MnGe [P213], +1.5% biaxial strain in the (001) plane by PBEsol → volume 13.1 Å³/atom
Al3AsSb2 [Imm2, no. 44] by r2SCAN → volume 27.2 Å³/atom
NiAuIn2 [P2/m], +1.5% biaxial strain in the (100) plane by PBEsol → volume 19.6 Å³/atom
beta-quartz GeO2 [P6222, no. 180] by rigid-ion Morse (force field) → volume 17.1 Å³/atom; vs lab value: GeO2 (P42/mnm): volume 9.26 Å³/atom (diffraction)
Hg2Zn5S6Te [R3m, no. 160], biaxial ε∥ = -2%, (0001) plane by LDA → volume 21.2 Å³/atom
Fe3N [P6322], -2% biaxial strain in the (11-20) plane by MACE-MPA-0 (machine-learned potential) → volume 10.0 Å³/atom; vs lab value: unstrained Fe3N (P6322): volume 10.58 Å³/atom (diffraction)
anatase HfO2 by PBEsol → volume 14.0 Å³/atom; vs lab value: HfO2 (P21/c): volume 11.53 Å³/atom (diffraction)
GaAlNP [Pmm2, no. 25], biaxial ε∥ = +1%, (001) plane by PBEsol → volume 15.2 Å³/atom
intermetallic Ni5AgSn2 [Amm2, no. 38], pressure: 5 GPa by PBEsol → volume 13.0 Å³/atom
ThSi (thorium silicide) [P63/mmc, no. 194], uniaxially strained by -3% along [0001] by PET-OMat-S (machine-learned potential) → volume 32.7 Å³/atom; vs lab value: unstrained ThSi (Pnma): volume 24.08 Å³/atom (diffraction)
α2-Ti3Al by PET-MAD-S 1.6 (machine-learned potential) → volume 16.7 Å³/atom; vs lab value: volume 16.72 Å³/atom (300 K, diffraction)
PbSi5C5Sn [P3m1, no. 156] by PBEsol → volume 13.9 Å³/atom
LaLuTa2O8 [P2] by PBEsol → volume 12.7 Å³/atom
intermetallic Ca3Cd8 [Im-3m, no. 229] by MACE-MPA-0 (machine-learned potential) → volume 26.3 Å³/atom
Al3ScN4 (aluminum scandium nitride) [P-43m, no. 215], uniaxially strained by -0.8% along [110] by PET-MAD-S 1.6+D3(BJ) (machine-learned potential) → volume 11.3 Å³/atom
intermetallic CuIn [P3m1, no. 156] by PBEsol → volume 17.9 Å³/atom
ScInAlN3 (scandium indium aluminum nitride) [P3m1, no. 156], biaxial ε∥ = +1%, (0001) plane by PBEsol → volume 10.9 Å³/atom
Mg2ZnO3 (magnesium zinc oxide) [C2/m, no. 12] by PBEsol → volume 9.6 Å³/atom
L12 HfRh3, biaxial ε∥ = -2.4%, (001) plane by AM05 → volume 14.3 Å³/atom; vs lab value: unstrained HfRh3 (Pm-3m): volume 14.96 Å³/atom (diffraction)
TlSnF3 (thallium tin fluoride) [Pm-3m, no. 221], pressure: 3 GPa by PBE → volume 19.7 Å³/atom
Ni3TeO6 [R3, no. 146] by CHGNet 0.3.0 (machine-learned potential) → volume 10.8 Å³/atom; vs lab value: volume 10.34 Å³/atom (diffraction)
Sb2Se2Te [R3m, no. 160], biaxial ε∥ = +2%, (0001) plane by PET-OMat-S+D3(BJ) (machine-learned potential) → volume 28.4 Å³/atom; vs lab value: unstrained Sb2Se2Te (R3m): volume 28.79 Å³/atom (diffraction)
Pt3GeSi [Cmcm] by PBE → volume 15.9 Å³/atom
HfSiO4 [P-3m1, no. 164] by PBEsol → volume 22.3 Å³/atom; vs lab value: HfSiO4 (I41/amd): volume 10.73 Å³/atom (diffraction)